WC-type NbN in P-6m2, (11-20) surface, 14.8 Å film by PBEsol => DOS within ~0.2 eV of E$_F$ 0.358 states/eV per atom
NiAl2 in P-3m1 by MACE-MPA-0 (machine-learned potential) => formation energy -0.31 eV/atom
Zn$_2$Sn$_3$O$_8$ in P6$_3$mc, neutral Zn-site vacancy (4-fold site), 26-atom cell, μ$_i$ = μ$_i$(pure element) by MACE-MPA-0+D3(BJ) (machine-learned potential) => E$_f$ 5.39 eV
Nb$_3$W in Fm-3m by PBE => DOS within ~0.4 eV of E$_F$ 1.040 states/eV per atom
HfNbO4(101) in P4/mmm, 11.6 Å film by PET-OMat-S (machine-learned potential) => surface energy σ 0.86 J/m^2
NbSi$_2$, (0001) slab, about 9 Å thick, with molybdenum in place of the outermost niobium by optB88-vdW => work function 4.60 eV
HfZr$_3$O$_8$ in Amm2, neutral O-site vacancy (site 3 of 6), 24-atom cell, μ$_i$ = μ$_i$(pure element) by PBE => E$_f$ 5.85 eV
SiO$_2$, (001) slab, slab thickness of about 9 Å by HSE06@PBE => computed band gap E$_g$ 5.55 eV
BeSnAs2 in R3m, (11-20) surface, 8.0 Å film by SCAN (remark: doubtful: it includes the strain energy of another functional's geometry) => surface energy σ 0.70 J/m^2
TlInS$_2$-II (11-20) in R-3m, 7.7 Å thick film by LDA => E$_{vac}$ − E$_{CBM}$ 4.83 eV
W$_4$Mo$_3$ (101) in I4/mmm, 9.3 Å thick film by LDA (remark: doubtful: it includes the strain energy of another functional's geometry) => surface energy σ 4.22 J/m^2
Mg$_4$SnPbO$_8$ in F-43m, neutral Mg-site vacancy, 28-atom cell, μ$_i$ = μ$_i$(pure element) by MACE-MPA-0 (machine-learned potential) => E$_f$ 8.48 eV
Pt$_2$CuIn in P4/mmm, Sn at the In position, 12.5% Sn doping by WC => DOS within ~0.4 eV of E$_F$ 0.279 states/eV per atom
Cu2Sb-type Mn$_2$Sb by PBEsol (remark: not the ground state) => DOS within ~0.4 eV of E$_F$ 1.078 states/eV per atom, spin polarisation near the Fermi level -4.47 %, maximum spin magnetic moment on a single atom 2.859 Bohr magnetons; vs experiment: ordered moment 2.13 μB (Cu2Sb type, for Mn, M(I) site)
IrCo$_2$Ni, (100) slab, approximately 10 Å in thickness, {100}-oriented in the parent tetragonal frame, platinum in place of the outermost cobalt by r2SCAN => DOS within ~0.2 eV of E$_F$ 0.932 states/eV per atom, spin polarisation near the Fermi level -47.94 %, maximum spin magnetic moment on a single atom 2.108 Bohr magnetons
GeSi2N4 in Cc, C substituting for N (site 4 of 4), 1 in 16 by r2SCAN (remark: doubtful: it includes the strain energy of another functional's geometry) => ΔE$_{sub}$ 2.92 eV
HfTiSi$_4$ in Amm2 by PBEsol => DOS within ~0.4 eV of E$_F$ 0.277 states/eV per atom
rutile GeO$_2$ (110), 9.4 Å thick film by PBE => computed band gap E$_g$ 1.54 eV; vs experiment: bulk GeO2 (rutile, P42/mnm): band gap 4.68 eV (10 K, optical absorption)
Bi$_2$Sb$_2$SeTe$_5$ in Cm, 2D sheet, 2 monolayers by HSE06 => computed lowest direct band-gap energy E$_{dir}$ 0.688 eV
MoWO6 in P4mm, neutral Mo vacancy, 32-atom cell, from the pure elements by PBE => E$_f$ 15.40 eV
MgPb$_4$SnSe$_2$S$_4$ in Pm by GLLB-SC (remark: doubtful) => effective mass of electrons 0.22 m_e
chalcopyrite CdSnAs2 in I-42d by PET-OMat-S (machine-learned potential) => mean atomic volume 29.6 Å³ per atom
AuGa in Pnma, Si at the Ga position, 25% Si doping by PW91 (remark: doubtful: the k-mesh, or the interpolation on it, may be too coarse) => DOS within ~0.4 eV of E$_F$ 0.305 states/eV per atom
BiSbSe$_3$ in Cm, 2D sheet, 2 monolayers by PBE+D3(BJ) (remark: doubtful) => E$_{vac}$ − E$_{CBM}$ 5.01 eV